Compound, Symmetry, System, Method, Remark, Result, experiment
YMnFe4 (110) surface, F-43m, -, r2SCAN, -, specific surface energy 1.65 J m-2, -
Mg3ZnO4 (110) surface, Pm-3m, -, r2SCAN+rVV10, -, specific surface energy 1.83 J m-2, -
manganese molybdate, I41/a, -, HSE06, -, "HSE06 frequency of the most intense IR mode 770 cm-1; HSE06 integrated intensity of the strongest infrared band 2733 km/mol per formula unit; HSE06 total integrated infrared absorption intensity per unit volume 78.80 km/mol per Å³; relative contribution of the most intense peak to the total infrared intensity at the HSE06 level 50 %; maximum phonon frequency ω_max at Γ (HSE06, no NAC) 899 cm-1", "MnMoO4 (C2/m): highest zone-centre phonon = 944 cm⁻¹ (powder, Raman spectroscopy)"
AgInTeSe, I212121, -, r2SCAN+rVV10, -, magnetization M 0.00 Bohr magnetons per atom, -
(BF3)(SOF2)(CF4)2 (001) surface, P1, -, r2SCAN+D4, -, specific surface energy 0.07 J m-2, -
LuHgF5, C2/c, -, PBE0, -, E_form -3.02 eV/atom, -
Ba6SnNb4O18, R-3m, -, r2SCAN, -, "κ_L along a at 300 K (BTE, r2SCAN) 3.38 W m-1 K-1; lattice thermal conductivity along the b axis at 300 K (BTE, r2SCAN) 3.38 W m-1 K-1; κ_ph ∥ c (300 K, BTE, r2SCAN) 2.22 W m-1 K-1; phonon mean free path at 50% cumulative lattice thermal conductivity at 300 K (BTE, r2SCAN) 27.9 nm; direction-averaged phonon thermal conductivity of the isotopically pure crystal at 300 K from the Boltzmann transport equation with r2SCAN 3.00 W m-1 K-1; four-phonon scattering fraction for heat-carrying modes at 300 K from the Boltzmann transport equation with r2SCAN 10.0 %", -
Mg3VO4, I4/mmm, temperature: 300, Boltzmann equation in r2SCAN+U, without scattering by spins, "average lattice thermal conductivity at 300 K (r2SCAN+U) 40.4 W m-1 K-1; minimum over directions of the lattice thermal conductivity κ_l at 300 K from Boltzmann transport using r2SCAN with a Hubbard U correction 37.69 W m-1 K-1; ratio of κ_ph along the most conductive direction to that along the least conductive (300 K, Boltzmann equation, r²SCAN+U) 1.11", -